tetragonal BaSrZr2O6 (#121) was studied in rigid-ion Morse (force field) (remark: without LO-TO splitting), where its highest phonon wavenumber at q = 0 (without LO–TO splitting) equals 943 1/cm.

trigonal Pb3S2Se (#164) (+1.5% [0001] uniaxial strain, lateral dimensions fixed) was studied in SevenNet-0 (machine-learned potential) (remark: without LO-TO splitting), where its highest phonon wavenumber at q = 0 (without LO–TO splitting) equals 217 1/cm.

layered hexagonal AlN (biaxial ε_∥ = +0.75%, (10-10) plane) was studied in GGA-PBE (remark: without LO-TO splitting), where its highest phonon wavenumber at q = 0 (without LO–TO splitting) equals 675 1/cm. Experimentally, AlN (F-43m) has a highest zone-centre phonon of 646 cm⁻¹ (film, infrared spectroscopic ellipsometry).

Within r²SCAN, vacancy-ordered double perovskite Cs2TeCl6 (#225) (+2% biaxial (001) strain at constant perpendicular cell length) (remark: without LO-TO splitting) is found to have a highest phonon wavenumber at q = 0 (without LO–TO splitting) of 277 1/cm. In experiments on unstrained Cs2TeCl6 (Fm-3m), the highest zone-centre phonon is 286 cm⁻¹ (powder, Raman).

Within GGA-PBEsol, tetragonal Ta2Cu (#123) (remark: without LO-TO splitting) is found to have a highest phonon wavenumber at q = 0 (without LO–TO splitting) of 242 1/cm.

Within PET-OMat-S (machine-learned potential), TaMoCo2 (Cmmm) (remark: without LO-TO splitting) is found to have a highest phonon wavenumber at q = 0 (without LO–TO splitting) of 242 1/cm.

hexagonal Zn4InScO7 (#194) was studied in GGA-PBE (remark: without LO-TO splitting), where its highest phonon wavenumber at q = 0 (without LO–TO splitting) equals 643 1/cm.

Within SevenNet-l3i5 (machine-learned potential), rhombohedral KBe2BO3H2 (#155) (remark: without LO-TO splitting) is found to have a highest phonon wavenumber at q = 0 (without LO–TO splitting) of 2060 1/cm.

tetragonal Sr2HfTiO6 (#87) was studied in GGA-PBEsol (remark: without LO-TO splitting), where its highest phonon wavenumber at q = 0 (without LO–TO splitting) equals 817 1/cm.

Within PET-OMat-S (machine-learned potential), hexagonal HfZrFe2Al2 (#189) (remark: without LO-TO splitting) is found to have a highest phonon wavenumber at q = 0 (without LO–TO splitting) of 356 1/cm.

Within GGA-PBE, PbSiGe2 (P-4m2) (remark: without LO-TO splitting) is found to have a highest phonon wavenumber at q = 0 (without LO–TO splitting) of 339 1/cm.

rhombohedral Sc2Ni2SnS (#160) was studied in PET-OMat-S (machine-learned potential) (remark: without LO-TO splitting), where its highest phonon wavenumber at q = 0 (without LO–TO splitting) equals 263 1/cm.